In the lab, MnO (Fm-3m) shows an ordered moment of 4.55 μB (rhombohedrally distorted rocksalt, antiferromagnetic, for Mn, 7.7 K, neutron powder diffraction). Within PBEsol, rock-salt MnO (No. 225) is found to have a spin moment of Mn of 3.96 μB.
Within r2SCAN+D4, alpha-MnMoO₄ (No. 12) is found to have a spin moment of Mn of 4.05 μB.
Experiment gives LuMnO3 (P63cm) an ordered moment of 3.7 μB (hexagonal YMnO3 type, for Mn, neutron diffraction). Within LAK, h-LuMnO₃ (No. 185) is found to have a spin moment of Mn of 3.25 μB.
Experiment gives MnS (Fm-3m) an ordered moment of 5 μB (α, for Mn, 4.2 K). Within optB88-vdW, α-MnS (No. 225) is found to have a spin moment of Mn of 4.08 μB.
As measured, MnCr2S4 (Fd-3m) has an ordered moment of 4.7 μB (powder, for Mn, 4.2 K, neutron diffraction) and an ordered moment of 3 μB (for Cr, at 4.2 K, by neutron diffraction). joegoldsteinite (MnCr₂S₄) was studied in SCAN, where its spin moment of Mn equals 4.09 μB and its spin moment of Cr equals 2.61 μB.
In the lab, MnAl2O4 (Fd-3m) shows an ordered moment of 3.3 μB (spinel, for Mn, neutron diffraction). MnAl₂O₄ spinel (No. 227) was studied in optB88-vdW, where its spin moment of Mn equals 3.86 μB.
In the lab, Mn3B4 (Immm) shows an ordered moment of 0.44 μB (powder, for Mn, Mn at 4(g) site, neutron diffraction). Within revTPSS, Mn₃B₄ (No. 71) is found to have a spin moment of Mn of 1.69 μB.
In experiments on Mn2SiO4 (Pnma), the ordered moment is 5 μB (orthorhombic, for Mn, 4.2 K). Mn2SiO4 (Pnma) was studied in rev-vdW-DF2, where its spin moment of Mn equals 4.11 μB.
Within HSEsol, mullite-type BiMn₂O₅ is found to have a spin moment of Mn of 3.23 μB.
Within r2SCANh, spessartine (Mn₃Al₂Si₃O₁₂) is found to have a spin moment of Mn of 4.35 μB.
Measurements on BaMn2Sb2 (I4/mmm) find an ordered moment of 3.83 μB (for Mn, at 6 K, by neutron diffraction, on a single crystal). Within vdW-DF3-opt2, BaMn₂Sb₂ (No. 139) is found to have a spin moment of Mn of 3.58 μB.
Experimentally, KMnF3 (Pm-3m) has an ordered moment of 5.1 μB (perovskite, for Mn, neutron diffraction). cubic KMnF₃ was studied in LAK, where its spin moment of Mn equals 4.21 μB.
In experiments on MnGeO3 (Pbca), the ordered moment is 4.04 μB (orthopyroxene (enstatite type), for Mn, 4.2 K, second Mn sublattice, neutron diffraction). MnGeO₃ (No. 61) was studied in revPBE, where its spin moment of Mn equals 4.11 μB.
Experiment gives MnPtSn (F-43m) an ordered moment of 3.52 μB (cubic half-Heusler, for Mn, 2 K, powder neutron diffraction). Within BLYP, C1b MnPtSn is found to have a spin moment of Mn of 3.80 μB.
Measurements on Pd2MnSn (Fm-3m) find an ordered moment of 4.23 μB (for Mn, magnetic and neutron diffraction study). Pd2MnSn (Fm-3m) was studied in optB86b-vdW, where its spin moment of Mn equals 3.90 μB.
2-MnP₄ was studied in r2SCAN0, where its spin moment of Mn equals 0.00 μB.